Simulation summary

Crystal	Symmetry	Case	experiment	Theory	Remark	Result
tetragonal CoFeSn4(100) surface	#97	thickness t = 12.6 Å	-	DFT-HSE06	doubtful: it includes the strain energy of another functional's geometry	surface energy per unit area 0.8 J/m^2
FeCoHfSi2	I-4m2	-	-	DFT-HSE06	-	density of states N(E) averaged over approximately E_F ± 0.4 eV 0.288 states/eV per atom
trigonal Co8InZr3	#156	hafnium atom occupying a zirconium lattice site (HfZr) (next to 12 Co and 4 Zr), Hf doping level: 16.7%	-	DFT-HSE06	-	density of states N(E) averaged over approximately E_F ± 0.4 eV 0.409 states/eV per atom; electron spin polarization in an energy window around E_F 2.27 %; total spin moment per cell 25.14 μB; maximum spin magnetic moment on a single atom 2.066 μB
monoclinic Cd3Se2Te4Zn3	#6	-	-	DFT-r2SCAN	-	a-axis lattice constant 7.571 Å; b lattice parameter 4.377 Å; c-axis lattice parameter 10.75 Å
LuScHfO5	Cmc21	V substituting for Hf, 1 in 4	-	DFT-PBEsol	-	total spin moment per cell 1 μB; maximum spin magnetic moment on a single atom 0.774 μB
triclinic Pt7Sc3Si4	#2	neutral silicon-on-platinum antisite (SiPt) (next to 4 Si), 28-atom cell, chemical potentials of the pure elements	-	DFT-HSE06	doubtful: it includes the strain energy of another functional's geometry	formation energy 2.5 eV
tetragonal Mg3Se4Zn	#121	-	-	PET-OMat-S (machine-learned potential)	-	elastic stiffness coefficient c44 25.23 GPa; highest Gamma-point phonon wavenumber of the calculated cell 296.3 1/cm; VRH Poisson's ratio 0.327; longitudinal wave velocity of the polycrystalline aggregate 4.455 km/s; transverse sound velocity v_t of the polycrystalline aggregate 2.261 km/s; Debye temperature from elastic wave velocities 254.2 K
hexagonal MoTe6W2	#187	bismuth atom occupying a molybdenum lattice site (BiMo), 1 in every 4 substituted	-	optB88-vdW	doubtful: it includes the strain energy of another functional's geometry	energy of substitution 3.5 eV
monoclinic ZrS3 (zirconium trisulfide)	#11	iron atom occupying a sulfur lattice site (FeS) (site 1 of 3), Fe doping level: 2.78%	undoped ZrS3 (ZrSe3 type, P21/m): optical gap 2.2 eV (optical absorption)	CAM-B3LYP	doubtful: the k-mesh, or the interpolation on it, may be too coarse	calculated largest spacing between adjacent energy levels near the Fermi level 4.137 eV; calculated energy of the lowest unoccupied state relative to the highest occupied state 4.137 eV
monoclinic BaO4Sb2	#12	-	-	MS0	doubtful	effective mass of electrons 2.69 m_0
Ti2VCN2	I4mm	B substituting for C, 1 in 5	-	DFT-r2SCAN	-	density of states N(E) averaged over approximately E_F ± 0.4 eV 0.462 states/eV per atom
trigonal Mn2O6Pb(11-20) surface	#162	thickness t = 7.4 Å	-	DFT-PBEsol	not the ground state	magnetic moment 0.4 μB per atom
trigonal Al9MoPtW	#149	neutral aluminum vacancy (VAl) (site 3 of 4), 36-atom cell, chemical potentials of the pure elements	-	WC	doubtful: it includes the strain energy of another functional's geometry	formation energy 1.8 eV
rhombohedral CoGe (cobalt monogermanide)	#166	-	CoGe (P213): Debye temperature 403 K (calorimetric, T^3 term of the low-temperature heat capacity)	DFT-PBEsol	-	transverse sound velocity v_t of the polycrystalline aggregate 1.780 km/s; Debye temperature from elastic wave velocities 263.1 K
orthorhombic CoPO4 (cobalt(III) phosphate)	#62	arsenic atom occupying a phosphorus lattice site (AsP), As doping level: 12.5%	-	DFT-PBEsol	not the ground state; doubtful: the moment doesn't fit the electron count, so bands are partly filled on this k-mesh	total spin moment per cell 31.4 μB; maximum spin magnetic moment on a single atom 2.876 μB
Mg3PtPd	Cmcm	(110) surface, 8.8 Å film	-	DFT-PBEsol	-	work function 3.7 eV
cubic perovskite BaNbO3	-	antimony atom occupying a niobium lattice site (SbNb), 1 in every 8 substituted	-	rev-vdW-DF2	doubtful: the k-mesh, or the interpolation on it, may be too coarse	density of states N(E) averaged over approximately E_F ± 0.4 eV 0.316 states/eV per atom
monoclinic BrF2NaSn	#11	-	-	DFT-HSE06	-	formation energy from the elements -2.1 eV per atom
monoclinic AuNi6Zn5(001) surface	#10	thickness t = 18.7 Å	-	DFT-HSE06	doubtful: it includes the strain energy of another functional's geometry	surface energy per unit area 1.6 J/m^2
tetragonal GeLi2RaSe4(100) surface	#121	thickness t = 10.5 Å	-	N12-SX	doubtful: it includes the strain energy of another functional's geometry	surface energy per unit area 0.4 J/m^2
Ti2CoCu	Fm-3m	-	-	EAM (force field)	-	lowest optical-branch frequency at the BZ center (negative for an imaginary mode) 177.7 1/cm
tetragonal As3Ca2PPd4	#115	-	-	DFT-r2SCAN	-	density of states N(E) averaged over approximately E_F ± 0.4 eV 0.441 states/eV per atom
AuCuSn2	P3m1	In substituting for Sn (site 4 of 8), 1 in 24	-	DFT-HSE06	doubtful: it includes the strain energy of another functional's geometry	energy of substitution -0.2 eV
Ba2Sr2SnS5	Cm	-	-	DFT-r2SCAN	-	mass per unit volume 4.097 g/cm^3; ⟨d_NN⟩ 2.937 Å; a-axis lattice constant 13.80 Å; b lattice parameter 6.175 Å; c-axis lattice parameter 9.781 Å; β (conventional cell) 134.8 degrees